First-principles data

| formula | symmetry | measured | theory | remark | atomic volume [Å³/atom] |
|---|---|---|---|---|---|
| Ir3Pt2Pd | P-1 | - | SevenNet-l3i5 (machine-learned potential) | - | 15.1 |
| ZnCu2I4 | I-42m | - | HSE | - | 32.5 |
| CuPdCa3 | P21/m | - | GGA-PBEsol | - | 25.0 |
| Pt3PdY6La4 | P1 | - | PET-OMat-S (machine-learned potential) | - | 28.5 |
| Zr2LiN3 | P-3m1 | - | GGA-PBEsol | doubtful: it relaxed to a cell whose proportions differ from the given one's by over 8% | 11.6 |
| BaPdO3 | C2/m | - | CHGNet 0.3.0 (machine-learned potential) | - | 15.6 |
| Ga3Pd2NiMg3 | P-62m | - | r2SCAN-L | - | 15.8 |
| In5AlMn2Ba2 | I4/mmm | - | HSE | not the ground state; doubtful | 27.8 |
| Pt2Fe | I4/mmm | - | r²SCAN | - | 14.4 |
| TaTi3C2N2 | R-3m | - | GGA-PBEsol | - | 9.9 |
| CoAsS | Pmn21 | CoAsS (Pca21): volume 14.49 Å³/atom (diffraction) | r²SCAN | - | 14.7 |
| sodium orthoantimonate | P4122 | Na3SbO4 (P2/c): volume 12.21 Å³/atom (diffraction) | SevenNet-0 (machine-learned potential) | - | 12.7 |
| La2CaAs2 | P4/mbm | - | PET-OMat-S (machine-learned potential) | - | 28.0 |
| Ni3Pd | P4/mmm | - | GGA-PBEsol | - | 11.5 |
| Nb4AlC2P | P-6m2 | - | GGA-PBEsol | - | 13.9 |
| Au2AgK3As2 | C2/m | - | GGA-PBEsol | - | 26.8 |